Simulation summary

Formula  Symmetry  Case  Functional  Remark  Result  experimental value
gallium aluminum arsenide Ga2Al3As5  Cm  (010) face, 6.0 Å thin film  HSE06  -  surface energy 0.8 J/m^2  -
Sc3Ru2In3 intermetallic  P31m  neutral Sc antisite on the In site, calculated in a cell of 24 atoms  r2SCAN+D3(BJ)+SOC  -  density of states N(E) averaged over approximately EF ± 0.4 eV 0.641 states/eV per atom  -
Y4Ru2Ag intermetallic  R-3m  (0001) face, 7.7 Å thin film  r2SCAN+SOC  doubtful: it includes the strain energy of another functional's geometry  surface energy 1.0 J/m^2  -
Ta4VS8  Cm  -  PET-OMat-S (machine-learned potential)  doubtful: the cell and its end members may not have kept one structure  mixing energy relative to V5S8 and Ta5S8 in the C2/m structure -0.389 meV atom⁻¹  -
indium manganese fluoride InMnF3  C2/m  (100) face, 21.6 Å thin film  r2SCAN+rVV10  not the ground state; doubtful: it includes the strain energy of another functional's geometry  surface energy 0.3 J/m^2  -
Au2In3 intermetallic  P-3m1  -  r2SCAN+SOC  doubtful: it includes the strain energy of another functional's geometry  ΔEf -0.2 eV per atom  -
DyPd2Sn intermetallic  Fm-3m  -  SevenNet-l3i5 (machine-learned potential)  -  volume 20 Å³ per atom  volume 18.97 Å³/atom (diffraction)
V2Al3 intermetallic  P4_132  (001) face, 8.3 Å thin film  r²SCAN  -  average nearest-neighbor distance 2.540 Å; vertical distance between the film's topmost and bottommost nuclei 7.516 Å; min. internuclear distance 2.278 Å  -
Zr3Au2Zn4 intermetallic  C2/m  (001) face, 14.0 Å thin film  r2SCAN+SOC  doubtful: it includes the strain energy of another functional's geometry  surface energy 1.4 J/m^2  -
Ca8RhAg2  C2/m  (110) surface, 10.0 Å film  HSE06  -  density of states N(E) averaged over approximately EF ± 0.2 eV 0.566 states/eV per atom  -
cadmium gallium aluminum oxide CdGa5Al5O16  Cm  Zn atom occupying a Ga lattice site (site 3 of 4), 1 out of 5  r²SCAN  -  ΔE_sub 3.0 eV  -
Y6Sb5Se  C2/m  As atom occupying a Sb lattice site (site 2 of 3), 1 out of 15  HSE06  doubtful: it includes the strain energy of another functional's geometry  ΔE_sub -0.7 eV  -
Ca2AgIn intermetallic  Pmma  -  SevenNet-0 (machine-learned potential)  -  lowest ω_opt(Γ) (< 0 if imaginary) 21.84 cm-1  -
yttrium silver nickel germanide Y2AgNi3Ge4  C222  Hf atom occupying an Y lattice site, 1 out of 6  HSE06  -  ΔE_sub 1.5 eV  -
ScAl2 intermetallic  P6_3/mmc  Ta atom occupying a Sc lattice site, 1 out of 12  LDA  doubtful: it includes the strain energy of another functional's geometry  ΔE_sub 1.0 eV  -
SrZnSn2 intermetallic  P2_1/m  -  PET-MAD-S 1.6 (machine-learned potential)  -  ΔEf -0.5 eV per atom  -
barium cadmium antimonide Ba2CdSb2  Cmc2_1  neutral Ba interstitial, calculated in a cell of 30 atoms  r²SCAN  -  maximum host-atom displacement Δr_max 1.488 Å  -
YRhZn intermetallic  -  (10-10)-cut slab, approximately 12 Å thick, indexed in the ordered unit cell, with Pd on the outermost Rh sites  BEEF-vdW  -  work function 3.3 eV  -
magnesium cadmium zinc selenide MgCdZn2Se4  Pmm2  neutral Se interstitial, supercell size: 32 atoms, reference: pure elements  HSE06  -  defect formation enthalpy ΔHf 1.6 eV  -
Tl2HgSiSe4  I-42m  (100) surface, 11.9 Å film  WC  doubtful: it includes the strain energy of another functional's geometry  surface energy 0.2 J/m^2  -
InSn intermetallic  P-6m2  -  rVV10  doubtful: it includes the strain energy of another functional's geometry  ΔEf 0.1 eV per atom  -
TiTa2W5 intermetallic  I4/mmm  Mn atom occupying a Ti lattice site, 1 out of 4  r²SCAN  -  density of states N(E) averaged over approximately EF ± 0.4 eV 0.672 states/eV per atom  -
Fe7GaAl4 intermetallic  P-3m1  (10-10) face, 3.5 Å thin film  LDA  -  calculated energy band gap 0.0 eV  -
orthorhombic La2CoO4  Cmce  neutral O vacancy (6-fold site), 28-atom cell, from the pure elements  BEEF-vdW  doubtful: it includes the strain energy of another functional's geometry  defect formation enthalpy ΔHf 3.8 eV  -